Task: estimate the PBEsol result for Y2Sc2GaN5 (#160).
Answer: reciprocal of the direction-averaged inverse hole effective mass 0.586 m₀

Q: What does r²SCAN give for SnSi2 (#225)?
A: The V/N is 23.0 Å³/atom.

Q: What does PBE give for SnO2 (#20)?
A: The V/N is 23.5 Å³/atom.
Experimentally, SnO2 (P42/mnm) has a volume of 11.92 Å³/atom (diffraction).

Task: estimate the PBE result for Cr5Te8 (#164) (+2% biaxial strain in the (0001) plane).
Answer: calculated band gap 0.00 eV

Task: estimate the MACE-MPA-0 (machine-learned potential) result for LiBS2 (#160).
Answer: lowest Γ-point phonon frequency excluding acoustic modes (imaginary reported as negative) 108.1 cm-1

Q: What does PBEsol give for Na3BrI2 (#164) (+3% biaxial strain in the (0001) plane, other dimensions held)?
A: The E_strained − E_unstrained is 6.570 meV per atom and the avg. in-plane stress (+ = tension) is 1.087 GPa.

Q: What does GW (G0W0@PBE) give for Al2SeS (R3m) (on the lattice of Ga2SeS)?
A: The calculated lowest direct band-gap energy E_dir is 3.099 eV.

Task: estimate the PBEsol result for B2 NiAl (Pm-3m).
Answer: C44 128.1 GPa, isotropic Poisson ratio (VRH) 0.305, v_L (polycrystal) 6.787 km/s, shear sound speed (polycrystalline) 3.594 km/s and θ_D from elastic constants 525.6 K
In experiments on it, the C44 is 112.1 GPa (single crystal) and the Poisson's ratio is 0.313 (polycrystal, 295 K).

Task: estimate the PBEsol result for NiMnO3 (#146).
Answer: net spin moment 0.40 μB/atom
Experiment gives NiMnO3 (R-3) a saturation moment per atom of 0.088 μB (298 K, room temperature, not ground state).

Q: What does MACE-MPA-0 (machine-learned potential) give for MnFe4Pt2Ni3 (Pm) (+0.5% uniaxial strain along [010])?
A: The E_strained − E_unstrained is 0.207 meV per atom and the uniaxial stress (tension positive) is 1.032 GPa.

Q: What does LAK give for ordered Ga0.125Al0.875P (#6)?
A: The effective mass of electrons is 0.35 m₀.

Task: estimate the GW (G0W0@PBE) result for AsSbSTe2 (#160) (at 2 GPa) (remark: doubtful: the step to a band edge, which was taken from another method's bands, may not hold here).
Answer: calculated band gap 0.25 eV

Task: estimate the PBE result for cubic perovskite YRh3B.
Answer: calculated band gap 0.00 eV
Experimentally, YRh3B (Pm-3m) has a band gap of 0 eV (a metal, no gap).

Task: estimate the PBEsol result for TiSn3O8 (#65).
Answer: calculated lowest direct band-gap energy E_dir 1.992 eV

Task: estimate the PBEsol result for TlAlZr2O6 (Amm2).
Answer: V/N 17.8 Å³/atom

Q: What does PET-OMat-S (machine-learned potential) give for IrPtSi2 (#25)?
A: The V/N is 14.4 Å³/atom.

Task: estimate the PBEsol result for a 2D sheet of VSnSe4 (-1.6% biaxial strain in its plane).
Answer: nearest-neighbor distance averaged over all atoms 2.507 Å, vertical height h between the lowest and highest atoms 3.176 Å, shortest bond length from Se to its first coordination sphere 2.453 Å and longest Se–X distance (X = first-shell neighbor) 2.705 Å

Task: estimate the PBEsol result for Au3Cu5O4 (#5) (on the lattice of In3Cu5O4).
Answer: nearest-neighbor distance averaged over all atoms 1.945 Å and average distance from the Au site to the atoms in its nearest-neighbour shell 2.375 Å

Q: What does PBE give for ordered Ge0.5Si0.5O2 (#82) (-2% uniaxial strain along [100]) (remark: doubtful)?
A: The reciprocal of the direction-averaged inverse hole effective mass is 6.748 m₀.

Q: What does GW (G0W0@PBE) give for CuAlTi2O6 (R3) (+2.4% biaxial strain in the (0001) plane)?
A: The calculated band gap is 1.86 eV.

Task: estimate the r²SCAN result for cubic perovskite NaGeI3.
Answer: ρ_calc 3.968 g/cc, nearest-neighbor distance averaged over all atoms 3.163 Å, unit-cell edge length a 5.842 Å and mean distance between the sodium site and the 12 closest atoms 4.131 Å

Q: What does PBE give for ScPb2NbO6 (Amm2)?
A: The unit-cell edge length a is 8.110 Å, the lattice parameter b is 5.889 Å, the unit-cell edge length c is 6.023 Å, the ρ_calc is 7.484 g/cc, the nearest-neighbor distance averaged over all atoms is 2.043 Å and the shortest bond length from Pb to its first coordination sphere is 2.406 Å.

Task: estimate the PBE result for ordered Mg0.25Zn0.75Se (#8).
Answer: ρ_calc 4.549 g/cc, nearest-neighbor distance averaged over all atoms 2.496 Å, unit-cell edge length a 15.20 Å, lattice parameter b 4.101 Å, unit-cell edge length c 7.104 Å and angle between the a and c axes of the conventional cell 117.8 degrees

Task: estimate the GFN1-xTB (tight binding) result for NbW2MoSe8 (#25) (-2.4% uniaxial strain along [001]).
Answer: V/N 18.4 Å³/atom

Task: estimate the PBE result for AlB5P6 (#8).
Answer: effective mass of electrons 0.32 m₀

Task: estimate the MACE-MPA-0 (machine-learned potential) result for HfGe2Si3N8 (#6) (+0.8% biaxial strain in the (100) plane).
Answer: V/N 12.3 Å³/atom

Task: estimate the PBE result for SnTi2S6 (#164) (remark: doubtful: it includes the strain energy of another functional's geometry).
Answer: formation energy per atom -0.94 eV/atom

Task: estimate the LDA result for InGa7P8 (P3m1).
Answer: calculated lowest direct band-gap energy E_dir 0.836 eV

Task: estimate the PBE result for GaAl2PAs2 (P3m1) (+2.25% biaxial strain in the (0001) plane, other dimensions held) (remark: doubtful).
Answer: static dielectric constant ε_0 13.3

Q: What does PBE give for Hf2TiTaO8 (#10)?
A: The V/N is 12.1 Å³/atom.

Q: What does rev-vdW-DF2 give for GeWS3Se (#156)?
A: The formation energy per atom is -0.39 eV/atom.

Task: estimate the PBE+D3(BJ) result for zincblende InSb (+2% uniaxial strain along [001]) (remark: without LO-TO splitting).
Answer: highest Γ-point phonon frequency 172 cm-1
Experiment gives unstrained InSb (zinc blende, F-43m) a highest zone-centre phonon of 180 cm⁻¹ (Raman spectroscopy).